Computed values

BaBi2O6 (space group P-31m, #162)
functional: PET-OMat-S (machine-learned potential)
bulk modulus B_0: 65 GPa

ordered In0.6Al0.4As0.2Sb0.8 (space group R3m, #160), -2% biaxial strain in the (10-10) plane
functional: SevenNet-0 (machine-learned potential)
remark: without LO-TO splitting
highest optical phonon frequency at Γ: 304 cm^-1

BaAlGaSe4 (space group Ama2)
functional: r²SCAN
V/N: 29.3 A^3/atom

CdI2-type silicon disulfide (space group P-3m1, #164)
functional: rVV10
minimum optical phonon frequency ω_min at the Γ point (imaginary modes negative): 221.8 cm^-1

Zr5Co (space group P4/mmm), +3% shear strain between [100] and [001]
functional: rMS-RPBEl
DOS near E_F (about ±0.2 eV): 1.122 states/eV per atom

Ca2Zr2PbGeO10 (space group P1, #1)
functional: r²SCAN
formation energy per atom: -2.75 eV atom⁻¹

wurtzite zinc telluride, +1.5% uniaxial strain along [0001]
functional: WC
calculated band-gap energy: 1.08 eV
expt.: ZnTe (P63mc): band gap = 2.3 eV (nanostructure, micro-photoluminescence of single nanowires at room temperature)

Rb2TeO3 (space group P321), +0.75% biaxial strain in the (0001) plane
functional: GGA-PBEsol
remark: without LO-TO splitting
highest optical phonon frequency at Γ: 742 cm^-1